DFT results

Crystal & Space group & System & Theory & Remark & Calculated band gap [eV] & expt. \\
\hline
rhombohedral Sc₂InAlN₄ & R3m & - & GGA-PBEsol & - & 0.9 & - \\
monoclinic Al₂GaB₂P₅ & Cm & +3% [010] uniaxial strain & HSE & - & 1.4 & - \\
trigonal MgSc₂GeO₆ & P-3m1 & - & M05-2X & - & 3.9 & - \\
In4AlGaP2As4 & Cm & - & HSE & - & 1.0 & - \\
rhombohedral Sr₃Ca₃SnS₈ & R-3m & -1.5% [11-20] uniaxial strain & OFR2 & - & 1.2 & - \\
TaVMoIr & F-43m & - & r²SCAN & - & 0.0 & - \\
monoclinic Cs₂NaRhI₄Br₂ & C2/m & same cell size and shape as Rb₂NaRhI₄Br₂ & DD-r2SCANH & - & 3.1 & - \\
tetragonal Sc₂SbSe & P4/mmm & same cell size and shape as In₂SbSe & LDA & - & 0.0 & - \\
WRuCoPd & Pmmm & - & r2SCAN+rVV10 & - & 0.0 & - \\
monoclinic Pb₂Sn₄Te₃Se₃ & C2/m & - & HSE & - & 0.3 & - \\
triclinic Mg₆Se₂TeS₃ & P1 & - & HSE & - & 3.5 & - \\
rhombohedral BiSb₃STe₅ & R3m & - & r2SCAN+rVV10 & - & 0.4 & - \\
tetragonal TaSi & I4₁/amd & same cell size and shape as TaAl & HSE & - & 0.0 & - \\
Hf2CS & R-3m & on the lattice of Hf2CSe & PBEsol+SOC & - & 0.0 & - \\
rhombohedral Na₄BaP₂ & R-3m & same cell size and shape as Na₄RaP₂ & r²SCAN & - & 1.3 & - \\
rhombohedral GaAl₄P₂As₃ & R3m & - & GGA-PBEsol & - & 1.1 & - \\
AgCuIn2Te4 & I-42m & - & r²SCAN & - & 0.2 & - \\
rhombohedral WS₂ & - & sheared by +1.5% between the [1-100] and [11-20] axes & GFN1-xTB (tight binding) & - & 1.8 & unstrained WS2 (3R, R3m): optical gap = 2.07 eV \\
monoclinic In₂Ga₂AsP₂Sb & P2 & (100) biaxial strain, ε = -1% & MS-PBEl & - & 0.2 & - \\
rhombohedral ordered In₀.₅Ga₁.₅O₃ & R-3 & same cell size and shape as InAl₃O₆ & HSE & - & 4.8 & In0.5Ga1.5O3 (alloy, monoclinic beta-Ga2O3 type (dominant), C2/m): band gap = 4.55 eV (film) \\
monoclinic Sn₂O₃ & C2/m & - & evGW0@r2SCAN & - & 2.6 & - \\
triclinic HfZr₂Se₃S₃ & P1 & - & SCAN+rVV10 & - & 0.9 & - \\
orthorhombic TaNb₂MoP₄ & Pmm2 & - & OFR2 & - & 0.0 & - \\
cubic ordered Mg₀.₂₅Zn₀.₇₅S & P-43m & (001) biaxial strain, ε = -4.5% & SCAN & - & 2.9 & Mg0.25Zn0.75S (alloy, P63mc): band gap = 3.95 eV (film, 300 K, optical transmission) \\
tetragonal FeMn₄ & I4/m & - & HSE & not the ground state; doubtful & 0.0 & - \\
tetragonal NaLiIn₂Te₄ & I-4 & - & HSE & - & 2.2 & - \\
rhombohedral GaBAs₂ & R3m & at 5 gigapascals & HSE & - & 0.9 & - \\
tetragonal Ti₂InSi & P4/mmm & - & MS1 & - & 0.0 & - \\
hexagonal ZnO & P6₃mc & - & r2SCAN0 & - & 3.5 & ZnO (phase not stated): band gap = 3.2 eV (probably optical gap) \\
monoclinic Ta₂O₅ & C2/m & - & HSE06+D3(BJ) & - & 3.8 & Ta2O5 (phase not stated): band gap = 4.1 eV (approximate value) \\
tetragonal Co₃Ga₂Al & P4/mmm & - & HSE & - & 0.0 & - \\
tetragonal CaScSb & I4/mmm & - & r²SCAN & - & 0.0 & - \\